Simulation summary

[sX-LDA] ZnIn4P4S in R3m, no. 160: calculated energy gap = 0.88 eV
[HSE06] RbGeAs in P3m1, no. 156: calculated energy gap = 0.48 eV
[HSE06] Sn3Ge2Si in I-4m2, no. 119: calculated energy gap = 0.34 eV
[PBEsol+DMFT] MnCo2Ge in Fm-3m, no. 225: calculated energy gap = 0.00 eV; vs experimental value: band gap 0 eV (L21 Heusler, metallic, no gap)
[AM05] V5Mo2 in I4/mmm, no. 139, at a pressure of 2.5 GPa: calculated energy gap = 0.00 eV
[TM] Pb3SnO6 in R-3, -1% uniaxial strain along [11-20]: calculated energy gap = 1.03 eV
[SOGGA11-X] Sr2HfPtO6 in C2/m, no. 12: calculated energy gap = 5.82 eV
[PBEsol+D3] Ca4MgTe5 in Immm, no. 71: calculated energy gap = 1.55 eV
[r²SCAN] Al5N2P2As in R3m, -3% uniaxial strain along [1-100], other dimensions held: calculated energy gap = 0.00 eV
[HSE06] ordered Ca0.8Ba0.2Te in I4/mmm, no. 139, using the Ca4PbTe5 cell parameters: calculated energy gap = 2.00 eV
[HSE06] B4P2AsSb in Amm2, at 7.5 GPa: calculated energy gap = 1.23 eV
[vdW-DF3-opt1] Cd2Hg4Se3S3 in P1, no. 1: calculated energy gap = 0.00 eV
[AM05] LaCuO2 in P63/mmc, +0.5% biaxial strain in the (0001) plane: calculated energy gap = 2.51 eV
[HSE12] Mo2VRh in P4/mmm, no. 123: calculated energy gap = 0.00 eV
[r²SCAN] AuAgSb4 in P2/m, no. 10: calculated energy gap = 0.00 eV
[r²SCAN] ScLa in P-3m1, no. 164: calculated energy gap = 0.00 eV
[HSE06] Sr2AsI in R-3m, no. 166, +3% uniaxial deformation along [1-100], cell otherwise fixed: calculated energy gap = 2.24 eV
[HSE06] Zn2Ga3AlO8 in R-3m, no. 166, under biaxial strain of +1.5% in the (0001) plane: calculated energy gap = 4.57 eV
[LDA+SOC] CuAuGa2S4 in I-4, no. 82, using the CuAuAl2S4 cell parameters: calculated energy gap = 0.36 eV
[TPSSh] MgCu2GeTe4 in I-42m (remark: doubtful): calculated energy gap = 0.71 eV
[SCAN] Po3Se4S2 in P1, no. 1: calculated energy gap = 0.78 eV
[HSE06] TiSi2C3 in P3m1, on the lattice of TaSi2C3: calculated energy gap = 1.77 eV
[HSE06] Cd2Zn3SSe4 in Cm, no. 8: calculated energy gap = 1.97 eV
[HISS] Sn6SiO8 in F-43m, no. 216: calculated energy gap = 2.49 eV